DFT results

crystal & space group & system & method & remark & result \\
\hline
KBiO3 & R-3 & - & the study of doping limits (r2SCAN+rVV10, against HSE06's band edges) & - & n-type pinning energy below the CBM -1.39 eV \\
AlNi2Se4 & P-3m1 & - & r2SCAN+rVV10 & the magnetic order is undecided & total magnetic moment per atom 0.12 Bohr magnetons per atom \\
K2Nb3S6 & P63/mcm & - & r2SCAN & - & average volume per atom 21.6 Å³/atom \\
β-Bi2Rh (100) surface & - & - & r2SCAN+rVV10 & - & specific surface energy 0.30 J/m2 \\
Bi2NiSm5 (100) surface & Pbam & spin polarisation off & r2SCAN & - & vacuum work function 2.84 eV \\
Sc4AsSe3 & I4/mmm & - & r2SCAN+rVV10 & - & formation energy -1.82 eV/atom \\
YLiK2H6 & Fm-3m & - & an estimate of Ce³⁺'s light (r2SCAN+U ΔSCF and a learned potential's force constants) & - & estimated Stokes shift for trivalent cerium 0.29 eV; estimated PL linewidth of each Ce(III) doublet component at room temperature 320 meV \\
Ca3SiO5 (tricalcium silicate) & P4/ncc & - & an estimate of Ce³⁺'s light (PBEsol ΔSCF and a learned potential's force constants) & - & estimated Stokes shift for trivalent cerium 0.28 eV; estimated PL linewidth of each Ce(III) doublet component at room temperature 218 meV \\
Cr3C2 & Pnma & - & r2SCAN & - & maximum local magnetic moment 1.64 μB; saturation magnetic polarisation Js 0.00 T; magnitude of the spin polarization at the Fermi level 0.00 %; energy by which FM order is favored over the best competing order -50 meV per magnetic atom \\
Ca4P2S & Cmmm & - & r2SCAN & - & G-modulus 24 GPa; Young modulus 61 GPa \\
InSbO2F4 & P2/c & - & HSE06 & - & calculated direct gap Eg^dir 3.20 eV; calculated E_gap with SO coupling 3.14 eV \\
Bi8Ag7As9 (001) surface & Pm & - & r2SCAN+rVV10 & - & specific surface energy 0.51 J/m2 \\
ReTe3 & I4mm & (100) surface & r2SCAN+rVV10 & perhaps lowered by a distortion & specific surface energy 0.18 J/m2 \\
V2ScO4 & P31 & - & r2SCAN & - & compression modulus 154 GPa \\
Fe2Sc2Br & P63/mmc & - & r2SCAN & - & crystal density 4.94 g/cm3; cohesive energy (E_coh) 4.23 eV/atom; density of states at the Fermi energy 0.296 per eV per atom \\
Tl2TeCl6 & Fm-3m & - & r2SCAN+rVV10 & - & compression modulus 23 GPa \\
Ti9Hf2BiO24 & P2 & - & HSE06 & - & total magnetic moment per atom 0.00 Bohr magnetons per atom \\
Zn3Ni4Ge (110) surface & Im-3m & spin polarisation off & r2SCAN & - & specific surface energy 1.41 J/m2 \\
RbTa7Mo2N10 & P-6m2 & - & PBEsol & - & formation energy -1.08 eV/atom \\
La4O10 & C2/m & - & r2SCAN & - & total magnetic moment per atom 0.00 Bohr magnetons per atom \\
Au2SrS2 & I41/amd & - & r2SCAN+rVV10 & - & crystal density 7.64 g/cm3; energy above the lowest-energy combination of other phases 6 meV atom⁻¹; cohesive energy (E_coh) 4.17 eV/atom \\
NbCo4Zn4 & I4/mmm & - & r2SCAN & - & formation energy -0.04 eV/atom \\
Nb8RuRh7Ge8 & F-43m & - & r2SCAN & - & formation energy -0.62 eV/atom \\
Ti4CuAu3 & P4mm & neutral Cu vacancy, Cu-rich & PBEsol & - & formation enthalpy 1.34 eV \\
MnZnO2 & Pna21 & - & r2SCAN & - & formation energy -1.76 eV/atom \\
TaK3Te4 (310) surface & I-43m & - & r2SCAN+rVV10 & - & specific surface energy 0.36 J/m2 \\
TiIn2O2 & C2/m & - & r2SCAN & - & average volume per atom 18.0 Å³/atom \\
In2Mn3Cl8 & C2/m & - & r2SCAN+rVV10 & - & average volume per atom 25.3 Å³/atom \\
In7GdSe20 (20-1) surface & P1 & - & r2SCAN+rVV10 & - & specific surface energy 0.16 J/m2 \\
Na2RuNbO6 & Imma & - & r2SCAN & - & compression modulus 120 GPa \\
Ti2Th2La2RbCsO12 & P4mm & - & r2SCAN & - & G-modulus 42 GPa; Young modulus 109 GPa \\
Zr3Si & P42/n & - & r2SCAN & - & elongation of the equilibrium morphology 1; flatness of the equilibrium crystal shape 1.03; area fraction of the dominant facet family in the Wulff shape 24 %; mean surface energy of the equilibrium morphology 1.91 J/m2; formation energy E_f of 5 nm NPs -0.292 eV/atom; Wulff shape sphericity Ψ 0.97 \\